First-principles data

## A-site-ordered perovskite CaPd₃V₄O₁₂, Mo_V defect, 1 out of 8
PBEsol results
density of states within about 0.4 eV of the Fermi level: 0.493 states/eV per atom
spin polarisation near the Fermi level: 30.27 %
net spin moment of the cell: 6.071 μB
largest spin moment on one atom: 0.811 μB

## MgPb₂Sn₃Te₆ [C2/m, No. 12], Bi_Sn defect (site 2 of 2), 16.7% Bi doping
WC results
calculated widest gap near the Fermi level: 0.378 eV
calculated gap between filled and empty levels: 0.000 eV

## FeCo₄ [P3̄m1, No. 164], (101̄0) slab, slab thickness = 8.5 Å
PBEsol results
mean distance to the nearest neighbour: 2.411 Å
distance between the film's outermost nuclei: 6.953 Å
shortest distance between two atoms: 2.376 Å

## MnPSe₄ [C2/m, No. 12], 2D slab, 2 layers thick
HSE06 results
net moment: 0.40 μB/atom

## BaZn₂Si₂ [I4/mmm, No. 139], (100) slab, slab thickness = 8.9 Å
BEEF-vdW results
surface energy: 0.79 J/m2

## β-CuCNS [R3m, No. 160], I_S defect, 1 out of 8
r2SCAN0 results
calculated widest gap near the Fermi level: 2.901 eV
calculated gap between filled and empty levels: 2.901 eV
net spin moment of the cell: 1 μB
largest spin moment on one atom: 0.471 μB
experiment: undoped CuCNS (beta, hexagonal (rhombohedral), R3m): band gap = 3.6 eV (powder, UV-visible absorption)

## Zn₂MnPN₄ [Fmm2, No. 42], Al_Zn defect, 1 out of 8
HSE06 results
calculated widest gap near the Fermi level: 1.907 eV
calculated gap between filled and empty levels: 0.000 eV

## germanium(II) iodide [R3̄m, No. 166], 2D slab, 2 layers thick
HSE06 results
calculated smallest direct gap: 2.916 eV
hole mass (harmonic mean over directions): 0.997 m_e
experiment: bulk GeI2 (P-3m1): band gap = 2.59 eV (optical measurement)

## antifluorite dilithium oxide, Ge_O defect, 1 out of 16
SCAN results
remark: doubtful: it includes the strain energy of another functional's geometry
substitution energy: 10.76 eV

## Ta₂CrC₃ [P3̄m1, No. 164], Nb_Cr defect, 1 out of 8
PBEsol results
density of states within about 0.4 eV of the Fermi level: 0.440 states/eV per atom
spin polarisation near the Fermi level: 19.91 %
net spin moment of the cell: 11.24 μB
largest spin moment on one atom: 1.613 μB

## Na₂SVO₄F₃ [P1̄, No. 2], Hᵢ⁰ defect, 44-atom simulation cell
HSE06 results
remark: doubtful: the run may have ended in a false, metastable or unconverged electronic or spin state
calculated widest gap near the Fermi level: 1.646 eV
calculated gap between filled and empty levels: 0.000 eV
largest spin moment on one atom: 1.952 μB

## Pd₃Se₄ [C2/m, No. 12]
HSE12s results
calculated band gap: 0.00 eV

## InGa₂As₃ [Pmm2, No. 25], Al_Ga defect (site 2 of 3), 1 out of 8
HSE03 results
calculated widest gap near the Fermi level: 0.788 eV
calculated gap between filled and empty levels: 0.788 eV

## BaMgGa₃, slab cut parallel to the (100) plane, ~14 Å thick, outermost Ga replaced by Sn
HSE06 results
density of states within about 0.2 eV of the Fermi level: 0.297 states/eV per atom

## Fe₇Pt₆ [R3̄m, No. 166]
BEEF-vdW results
density of states within about 0.4 eV of the Fermi level: 0.822 states/eV per atom
spin polarisation near the Fermi level: -17.33 %
largest spin moment on one atom: 2.690 μB

## La₃Au₃AsP₂H₃ [R3, No. 146]
r2SCAN results
density: 8.761 g/cm³
mean distance to the nearest neighbour: 2.157 Å
lattice constant a: 7.422 Å
lattice constant c: 13.68 Å
mean distance from As to its 3 nearest neighbours: 2.662 Å
mean distance from P to its 3 nearest neighbours: 2.488 Å

## Ba3Ga4Si2 [C2/m], Al substituting for Si, 1 in 6
HSE06 results
density of states within about 0.4 eV of the Fermi level: 0.362 states/eV per atom

## Ag6Zn6Sn [C2/m], Cu substituting for Ag (site 3 of 3), 1 in 12
r2SCAN+SOC results
remark: doubtful: the cells may differ in a second way, such as a distortion that only some of them made, so their differences needn't come from the stated change
density of states within about 0.4 eV of the Fermi level: 0.255 states/eV per atom

## RhAl3 [P42/mnm]
BEEF-vdW results
density of states within about 0.4 eV of the Fermi level: 0.224 states/eV per atom

## AgHg₂I₅ [P1, No. 1], Vac_I⁰ defect (site 4 of 5), relative to the pure elements, supercell of 32 atoms
PBEsol results
remark: doubtful
defect formation energy: 1.64 eV

## ordered Mg₀.₅Hg₀.₅S [I4̄2d, No. 122]
DD-r2SCANH results
calculated widest gap near the Fermi level: 2.742 eV
calculated gap between filled and empty levels: 2.742 eV

## PdZrAs2, (100) film, about 8 Å thick (on the ordered crystal's own axes)
HSE06 results
density of states within about 0.2 eV of the Fermi level: 0.454 states/eV per atom

## Ca₅Al₄ [C2/m, No. 12], Vac_Al⁰ defect (next to 2 Al), 36-atom simulation cell
LDA results
density of states within about 0.4 eV of the Fermi level: 0.738 states/eV per atom

## ZrNb₂N [P4/nmm, No. 129], (100) slab, slab thickness = 4.9 Å
r2SCAN+SOC results
surface energy: 2.38 J/m2